When the SrIrCoB$_{2}$ (1 0 0) surface (I-4m2, tetragonal) (5.6 Å slab) is calculated with r2SCAN+rVV10, the work function is 4.0 eV.

When the SnSi$_{2}$Ge$_{3}$ (1 0 0) surface (C2/m, monoclinic) (H-terminated 17.2 Å slab) is calculated with LAK, the CBM depth below vacuum is 3.6 eV.

We ran r2SCANh on the point defect Sr$_{\mathrm{i}}^{0}$ in SrSn$_{2}$Se$_{3}$ (P-3m1, trigonal) (supercell of 24 atoms) and found that its computed width of the largest electronic gap close to E$_{F}$ is 1.084 eV and its computed HOMO-LUMO energy gap ΔE$_{HL}$ is 1.084 eV.

We ran optB88-vdW on Rh substituting for Ti in Ti3InN (Pm-3m) (1 in 24) (remark: doubtful: it includes the strain energy of another functional's geometry) and found that its substitution energy E$_{sub}$ is 1.1 eV.

When LaScNi$_{4}$ (F-43m, cubic) is calculated with r²SCAN, the cell length a is 7.090 angstrom.

When the point defect In$_{\mathrm{Nb}}$ in D022 niobium trialuminide (x_In = 20%) is calculated with PBEsol, the electronic DOS in a window of about ±0.4 eV centered on the Fermi energy is 0.428 states/eV per atom.

When the point defect Bi$_{\mathrm{Ge}}$ (4-fold site) in Ge$_{3}$N$_{4}$ (germanium nitride) (I4$_{1}$/amd, tetragonal) (1 out of 12) is calculated with PBEsol (remark: doubtful), the net spin magnetic moment per cell is 0.206 Bohr magnetons and the largest local spin magnetic moment μ$_{spin}$ is 0.032 Bohr magnetons.

When the point defect Sb$_{\mathrm{Se}}$ (next to 3 Cu and 1 Si) in Cu$_{2}$SiSe$_{3}$ (Imm2, orthorhombic) (1 out of 15) is calculated with PBEsol, the electronic DOS in a window of about ±0.4 eV centered on the Fermi energy is 0.218 states/eV per atom.

When the (100) surface of CaCo2Sb2 (I4/mmm) (8.5 Å film) is calculated with HSE06, the electronic DOS in a window of about ±0.2 eV centered on the Fermi energy is 0.146 states/eV per atom, the spin polarization P close to the Fermi level is 83.15 % and the largest local spin magnetic moment μ$_{spin}$ is 1.808 Bohr magnetons.

We ran LDA on Mo2STe2Se (Pm) (remark: doubtful: it includes the strain energy of another functional's geometry) and found that its ΔE$_{mix}$ vs. Pm Mo$_{2}$STe$_{3}$ and Pm Mo$_{2}$SSe$_{3}$ is -45.43 meV/atom.

We ran r²SCAN on the point defect W$_{\mathrm{Hf}}$ (18-fold site) in Hf$_{2}$Ni$_{12}$P$_{7}$ (P-6, hexagonal) (1 out of 4) and found that its substitution energy E$_{sub}$ is 3.5 eV.

We ran r²SCAN on In$_{2}$Al$_{3}$N$_{5}$ (C2, monoclinic) and found that its cell length a is 10.21 angstrom, its b lattice parameter is 4.627 angstrom and its length of lattice vector c is 7.241 angstrom.

When Cs2PdTeO6 (P-3m1) is calculated with HSE06, the computed width of the largest electronic gap close to E$_{F}$ is 3.703 eV and the computed HOMO-LUMO energy gap ΔE$_{HL}$ is 3.703 eV.

When the point defect Vac$_{\mathrm{O}}^{0}$ (next to 1 Mg, 2 Sn and 1 Zn) in Mg$_{2}$SnZnO$_{4}$ (Pm, monoclinic) (32-atom host supercell, chemical potentials taken from the elemental phases) is calculated with r²SCAN, the formation energy E$_{f}$ is 4.2 eV.

We ran r²SCAN on the point defect P$_{\mathrm{Sb}}^{0}$ (site 2 of 2) in In$_{4}$P$_{2}$AsSb (Cm, monoclinic) (supercell of 32 atoms) and found that its mean outward relaxation of the nearest neighbours around the defect is -0.172 angstrom and its displacement d$_{max}$ of the most displaced host atom is 0.237 angstrom.

We ran r²SCAN on TaRuCu$_{4}$ (F-43m, cubic) and found that its atomic volume is 13 A^3/atom.

When TlBO$_{3}$ (R-3c, rhombohedral) is calculated with r²SCAN, the ρ is 7.561 g/cm3, the average nearest-neighbor distance ⟨d$_{NN}$⟩ is 1.555 angstrom, the cell length a is 4.981 angstrom, the length of lattice vector c is 16.14 angstrom and the average distance from Tl to its 6 nearest neighbors is 2.261 angstrom.

We ran r2SCAN+SOC on the point defect Si$_{\mathrm{S}}$ (site 4 of 6) in niobium trisulfide-I (P-1, triclinic) (1 out of 24) and found that its computed width of the largest electronic gap close to E$_{F}$ is 0.375 eV and its computed HOMO-LUMO energy gap ΔE$_{HL}$ is 0.375 eV. As measured, undoped NbS3 (P-1) has a band gap of 1.0 eV (photoconduction edge).

We ran WC on a neutral H vacancy in monoclinic NaOH (P21/m) (24-atom cell) and found that its net spin magnetic moment per cell is 1 Bohr magnetons and its largest local spin magnetic moment μ$_{spin}$ is 0.470 Bohr magnetons.

We ran r2SCAN+SOC on the point defect Vac$_{\mathrm{Hf}}^{0}$ in Y$_{2}$HfZrN$_{4}$ (P2/m, monoclinic) (64-atom host supercell, chemical potentials taken from the elemental phases) (remark: doubtful: it includes the strain energy of another functional's geometry) and found that its formation energy E$_{f}$ is 3.6 eV.

When the point defect Vac$_{\mathrm{N}}^{0}$ (site 5 of 8) in In$_{3}$Al$_{5}$N$_{8}$ (Cm, monoclinic) (48-atom host supercell, chemical potentials taken from the elemental phases) is calculated with PET-OMat-S (machine-learned potential), the formation energy E$_{f}$ is 1.2 eV.

We ran PBEsol on Zr2Ta3C5 (I4/mmm) and found that its electronic DOS in a window of about ±0.4 eV centered on the Fermi energy is 0.283 states/eV per atom.

When Pd3CuZn (Cmcm) is calculated with vdW-DF-cx (remark: doubtful), the electronic DOS in a window of about ±0.2 eV centered on the Fermi energy is 0.446 states/eV per atom.

When the Ir$_{3}$Rh (1 0 0) surface (I4/mmm, tetragonal) (7.6 Å slab) is calculated with HISS, the electronic DOS in a window of about ±0.2 eV centered on the Fermi energy is 1.103 states/eV per atom.